Within vdW-DF-cx, a (001)-oriented film of ZrWSi (about 8 Å thick, orientation given in the ordered crystal's axes, with tantalum in place of the outermost zirconium) is found to have a WF of 4.55 eV.
Zr3Ge (#1) was studied in r2SCAN, where its unit-cell edge length a equals 5.468 Å, its length of lattice vector b equals 8.331 Å and its lattice parameter c equals 8.331 Å.
Within OFR2, Ag2TlAlS4 (#82) is found to have an average electron effective mass of 0.12 m0.
Within LDA, HfZr2Ti4N7 (#160) is found to have a density of states within about 0.4 eV of the Fermi energy of 0.385 states/eV per atom.
Within HSE06, a (100) slab of NiTa2O6 (#136) (7.1 Å thick film) is found to have an ionisation energy of 8.62 eV.
Within PBEsol, Fe2Co3Pt2Ni (#5) is found to have a unit-cell edge length a of 5.149 Å, a length of lattice vector b of 5.150 Å and a lattice parameter c of 7.645 Å.
AgPd5InSb (I4mm) was studied in r2SCAN, where its volumetric mass density equals 10.90 g/cm³, its mean NN distance equals 2.768 Å, its unit-cell edge length a equals 4.806 Å, its lattice parameter c equals 11.56 Å, its average bond length from Ag to its 10 closest atoms equals 2.845 Å and its average bond length from Pd to its 10 closest atoms equals 2.820 Å.
Cu3Au-type Mn3Pt was studied in AM05, where its density of states within about 0.4 eV of the Fermi energy equals 1.278 states/eV per atom, its degree of spin polarisation around EF equals -27.71 % and its largest single-site spin moment (m_max) equals 3.575 Bohr magnetons. Experimentally, Mn3Pt (Pm-3m) has an ordered moment of 3 μB (for Mn, 77 K, neutron powder diffraction).
The (100) surface of SrCuGa2Al (I-4m2) (8.4 Å film) was studied in HSE06 (remark: doubtful: it includes the strain energy of another functional's geometry), where its surface formation energy equals 1.04 J/m^2.
ordered Ga0.4Al0.6N (#160) was studied in HSE03, where its calculated largest Eg near the Fermi energy equals 3.968 eV and its calculated energy gap between occupied and unoccupied states equals 3.968 eV. As measured, Ga0.4Al0.6N (alloy, P63mc) has a band gap of 5.0 eV (film, 10 K, band-edge photoluminescence peak).
Within r2SCAN, W substituting for Al in MnAl (Pm-3m) (25% W) (remark: doubtful: the run may have ended in a false, metastable or unconverged electronic or spin state) is found to have a density of states within about 0.4 eV of the Fermi energy of 0.636 states/eV per atom, a degree of spin polarisation around EF of -77.71 %, a total spin moment per cell of 5 Bohr magnetons and a largest single-site spin moment (m_max) of 1.461 Bohr magnetons.
A neutral Mg vacancy in Mg3Rh3Ge (#166) (supercell size: 28 atoms) was studied in HSE06, where its density of states within about 0.4 eV of the Fermi energy equals 0.219 states/eV per atom.
A neutral Hf vacancy (next to 4 Hf and 12 Zn) in ScHf3Zn8 (P3m1) (36-atom cell, from the pure elements) was studied in SevenNet-l3i5 (machine-learned potential), where its formation energy equals 1.78 eV.
Within HSE06, Al replacing Zn in Zn2MnPN4 (#42) (on 1 of 8 sublattice sites) (remark: doubtful) is found to have a total spin moment per cell of 0.000 Bohr magnetons and a largest single-site spin moment (m_max) of 4.124 Bohr magnetons.
Within r2SCAN, a (100) slab of tetragonal CePdAl3 (6.4 Å thick film) is found to have a mean NN distance of 2.609 Å, a film thickness (nucleus to nucleus) of 4.434 Å and a shortest nearest-neighbor distance of 2.392 Å.
Within r2SCAN, a (100) slab of MgPt5Ag2 (#139) (9.8 Å thick film) is found to have a mean NN distance of 2.732 Å, a film thickness (nucleus to nucleus) of 8.136 Å and a shortest nearest-neighbor distance of 2.662 Å.